Computed values

Q: What does r2SCAN meta-GGA give for Sr2Pt3ZnAl4 (P-4m2)?
A: The B$_0$ is 95 GPa.

Q: What does r2SCAN meta-GGA give for trigonal lanthanum hafnium nickel silicide LaHfNi2Si2 (No. 164)?
A: The B$_0$ is 124 GPa.

Task: estimate the r2SCAN meta-GGA result for MgCa$_2$SbN (P4/mmm, #123).
Answer: B$_0$ 68 GPa

Q: What does r2SCAN meta-GGA give for GaRh$_4$La$_2$Sb$_3$ (P$\bar{4}$m2, #115)?
A: The B$_0$ is 125 GPa.

Q: What does r2SCAN+rVV10 give for Cu4GaTe5 (R3m)?
A: The B$_0$ is 61 GPa.

Q: What does r2SCAN meta-GGA give for Zn$_5$ZrSc$_4$ (P4/mmm, #123)?
A: The B$_0$ is 88 GPa.

Task: estimate the r2SCAN meta-GGA result for Sr2InTaO6 (Fm-3m).
Answer: B$_0$ 166 GPa

Q: What does r2SCAN meta-GGA give for ZrIr$_2$Ge (Cmcm, #63)?
A: The B$_0$ is 222 GPa.

Task: estimate the r2SCAN meta-GGA result for PdSc (Pnma, #62).
Answer: B$_0$ 108 GPa

Q: What does r2SCAN+rVV10 give for Pb$_3$Na$_2$Br$_8$ (C2/m, #12)?
A: The B$_0$ is 19 GPa.

Q: What does r2SCAN meta-GGA give for PtAu2Sn3 (R-3c)?
A: The B$_0$ is 103 GPa.

Q: What does r2SCAN meta-GGA give for SnMn$_4$S$_8$ (R$\bar{3}$m, #166)?
A: The B$_0$ is 42 GPa.

Q: What does r2SCAN meta-GGA give for AlIn$_2$Pt$_9$ (P4/mmm, #123)?
A: The B$_0$ is 227 GPa.

Task: estimate the r2SCAN meta-GGA result for SnNi$_2$Ca (R$\bar{3}$m, #166).
Answer: B$_0$ 71 GPa

Q: What does r2SCAN+rVV10 give for β′-As2Te3 (P21/m)?
A: The B$_0$ is 25 GPa.
In experiments on As2Te3 (C2/m), the bulk modulus is 24 GPa (powder, high-pressure X-ray diffraction).

Task: estimate the r2SCAN meta-GGA result for Zn$_3$AuRh$_2$ (Cmmm, #65).
Answer: B$_0$ 176 GPa

Q: What does r2SCAN+rVV10 give for AgAlTe2 (I-42d)?
A: The B$_0$ is 50 GPa.

Q: What does r2SCAN+U give for monoclinic LaTiP2O8 (No. 5)?
A: The B$_0$ is 87 GPa.

Q: What does r2SCAN+U give for MgMn5O8 (I-4m2)?
A: The B$_0$ is 143 GPa.

Task: estimate the r2SCAN+rVV10 result for SnMnZnCuSe$_4$ (I$\bar{4}$, #82).
Answer: B$_0$ 56 GPa

Task: estimate the r2SCAN+U result for GaFe$_8$Zn$_3$O$_{16}$ (Pm, #6).
Answer: B$_0$ 185 GPa

Q: What does r2SCAN meta-GGA give for La2MgCu2 (P4/mbm)?
A: The B$_0$ is 52 GPa.

Q: What does r2SCAN meta-GGA give for LiErO2 (P21/c)?
A: The B$_0$ is 118 GPa.

Q: What does r2SCAN meta-GGA give for SnGa$_3$Cu$_4$Y$_2$ (P$\bar{4}$m2, #115)?
A: The B$_0$ is 100 GPa.